First-principles data

When tetragonal Ge5C3 [No. 121] is calculated with DFT (PBEsol) (remark: without LO-TO splitting), the highest optical phonon frequency at Γ is 648 1/cm.
When KMg4Sb3 [R-3m] is calculated with LAK, the electron effective mass is 0.32 m0.
When tetragonal LaCu2BiO2S2 [No. 99] (using the LaCu2BiO2Se2 cell parameters) is calculated with HSE06 hybrid DFT, the computed minimum vertical band gap is 1.081 eV.
We ran PET-OMat-S (machine-learned potential) on orthorhombic Pr2Fe3CuB4 [No. 21] and found that its average volume per atom is 13.3 Å3/atom.
When tetragonal CoPt4 [No. 87] is calculated with MACE-MPA-0 (machine-learned potential), the compression modulus is 254 GPa.
When L12 TiCo3 ((111) plane strained biaxially by -2.4%) is calculated with DFT-LDA, the total magnetic moment per atom is 0.00 μ_B/atom.
When tetragonal LiCa2PSe [No. 123] ((001) plane strained biaxially by -3%) is calculated with HSE06 hybrid DFT, the computed minimum vertical band gap is 2.082 eV.
We ran PET-OMAD-S (machine-learned potential) on CuGaO2 [C2/m] and found that its average volume per atom is 10.9 Å3/atom. In the lab, CuGaO2 (R-3m) shows a volume of 11.32 Å³/atom (diffraction).
We ran DFT (PBEsol) on monoclinic Sr3CaGe4 [No. 8] and found that its DOS within ~0.4 eV of EF is 0.423 states/eV per atom, its G_Hill is 30.12 GPa, its polycrystalline Young's modulus (Hill) is 73.45 GPa, its highest zone-center phonon frequency of the computed cell is 200.6 1/cm, its enthalpy of mixing ΔH_mix from the Cmcm end members SrGe and CaGe is 8.917 meV atom⁻¹ and its Hill-averaged Poisson ratio is 0.219.
We ran MACE-MPA-0 (machine-learned potential) on tetragonal La2Co2GeSi [No. 99] and found that its formation energy from the elements is -0.65 eV per atom.
When rhombohedral In4Al3As2Bi5 [No. 160] is calculated with CAM-B3LYP, the average volume per atom is 32.4 Å3/atom.
When trigonal CsMgBiBr6 [No. 149] is calculated with r2SCAN meta-GGA, the average volume per atom is 40.7 Å3/atom.
We ran TASK on LaGaSe2 [Pmn21] and found that its hole effective mass mh* harmonically averaged over directions is 0.387 m0.
We ran r2SCAN meta-GGA on tetragonal Zr2MoAu [No. 123] ([100]–[001] shear strain: +0.75%) and found that its DOS within ~0.2 eV of EF is 0.748 states/eV per atom, its ⟨vF⟩ is 4.106 10⁵ m/s, its E_strain is 0.080 meV atom⁻¹ and its shear stress τ is 0.190 GPa.
We ran HSE06 hybrid DFT on orthorhombic Hf4N4SO [No. 65] (remark: doubtful) and found that its electron effective mass is 0.34 m0.
We ran DFT-LDA on monoclinic Sn2Ge2Se2STe [No. 6] (remark: doubtful: it includes the strain energy of another functional's geometry) and found that its enthalpy of mixing ΔH_mix from the Pm end members Sn2Ge2Se3Te and Sn2Ge2S3Te is 0.105 meV atom⁻¹.